Within DFT-r2SCAN, Gd9ZnGa2 (space group No. 65) is found to have a magnetization M of 6.04 Bohr magnetons per atom. LaNiO6Br (space group No. 149) (ferromagnetic alignment) was studied in revPBE0, where its magnetization M equals 0.22 Bohr magnetons per atom. Mn6Te5S (space group No. 146) (+1.6% [11-20] uniaxial strain) was studied in DFT-PBEsol, where its magnetization M equals 0.00 Bohr magnetons per atom. Within MVS, CoPt2Zn (space group No. 99) is found to have a magnetization M of 0.53 Bohr magnetons per atom. Within DFT-PBEsol, Gd2CuO4 (space group I4/mmm) (at 4 GPa) is found to have a magnetization M of 2.00 Bohr magnetons per atom. Within DFT-r2SCAN, EuSe2 (space group No. 129) is found to have a magnetization M of 2.12 Bohr magnetons per atom. Measurements on EuSe2 (tetragonal, I4/mcm) find a saturation moment per atom of 2.333 μB (single crystal, in a saturating field, 2 K, isothermal magnetisation). MnFePt2Ni4 (space group Pmm2) was studied in DFT-r2SCAN, where its magnetization M equals 1.32 Bohr magnetons per atom. Within DFT-r2SCAN, Ti2Cu3 (space group P4/nmm) (+3.6% biaxial strain in the (001) plane, other dimensions held) is found to have a magnetization M of 0.08 Bohr magnetons per atom. Within DFT-r2SCAN, RuFe2ZnC (space group No. 123) is found to have a magnetization M of 0.90 Bohr magnetons per atom. Tl2NiCl5 (space group No. 107) was studied in mTASK, where its magnetization M equals 0.12 Bohr magnetons per atom. Within DFT-r2SCAN, Mn2Pd3Au3 (space group No. 47) is found to have a magnetization M of 1.17 Bohr magnetons per atom. TiHf2TaO8 (space group No. 21) was studied in DFT-HSE06 (remark: not the ground state), where its magnetization M equals 0.08 Bohr magnetons per atom. Within GAM, NaPrRuH6 (space group No. 129) is found to have a magnetization M of 0.22 Bohr magnetons per atom. TaMn2AlB4 (space group No. 47) was studied in rSCAN, where its magnetization M equals 0.57 Bohr magnetons per atom. V5MnFe4 (space group No. 123) ((001)-plane biaxial strain: +1.5%) was studied in MGGAC (remark: doubtful), where its magnetization M equals 0.32 Bohr magnetons per atom. Within mBEEF, VCo3 (space group No. 139) (same cell size and shape as VPd3) (remark: doubtful: the run may have ended in a false, metastable or unconverged electronic or spin state) is found to have a magnetization M of 1.65 Bohr magnetons per atom. Fe2NiB (space group I-4) (+1% uniaxial strain along [001]) was studied in BEEF-vdW, where its magnetization M equals 1.18 Bohr magnetons per atom. CoAu3Ni3 (space group No. 44) was studied in DFT-r2SCAN, where its magnetization M equals 0.51 Bohr magnetons per atom. Within TM, Fe3Ir5CoNi (space group Pm) (remark: doubtful: the cells may be in different spin or electronic states, so their differences needn't come from the stated change) is found to have a magnetization M of 0.71 Bohr magnetons per atom. Within r2SCAN+rVV10, VBr2Cl (space group Ama2) (on the lattice of TiBr2Cl) is found to have a magnetization M of 0.50 Bohr magnetons per atom. Within DFT-PBEsol, MnPt2Ga (space group Fm-3m) is found to have a magnetization M of 1.04 Bohr magnetons per atom. Within r2SCAN+rVV10, CoPd5 (space group No. 187) ((0001)-plane biaxial strain: +0.8%) is found to have a magnetization M of 0.66 Bohr magnetons per atom. RbCr5S8 (space group C2/m) (+1.5% biaxial strain in the (001) plane) was studied in PBEsol+SOC, where its magnetization M equals 1.07 Bohr magnetons per atom. TlCrIO6 (space group C2) (spins 120° spiral) was studied in Hartree-Fock, where its magnetization M equals 0.00 Bohr magnetons per atom. Within DFT-PBEsol, ErTiSi (space group No. 129) (remark: doubtful: the cells may be in different spin or electronic states, so their differences needn't come from the stated change) is found to have a magnetization M of 0.90 Bohr magnetons per atom. Pd6NiBi (space group No. 123) (+2% [001] uniaxial strain) was studied in DFT-HSE06, where its magnetization M equals 0.29 Bohr magnetons per atom. FeTlO3 (space group No. 148) was studied in DFT (LDA), where its magnetization M equals 0.00 Bohr magnetons per atom. VSTe (space group No. 10) was studied in r2SCAN+SOC, where its magnetization M equals 0.34 Bohr magnetons per atom. MgMnIrPt (space group No. 216) was studied in rMS-RPBEl (remark: not the ground state), where its magnetization M equals 1.06 Bohr magnetons per atom. Within MS-PBEl, Fe2AlB2 (space group No. 65) (+1.2% [100] uniaxial strain) is found to have a magnetization M of 0.57 Bohr magnetons per atom. In the lab, Fe2AlB2 (Cmmm) shows a net moment of 0.48 μB/atom (at 2 K, by magnetometry, on a single crystal). LaFe2AlO6 (space group No. 123) was studied in DFT-PBEsol, where its magnetization M equals 0.52 Bohr magnetons per atom. Within HSE12s, CoIrAg14 (space group Cmmm) is found to have a magnetization M of 0.13 Bohr magnetons per atom.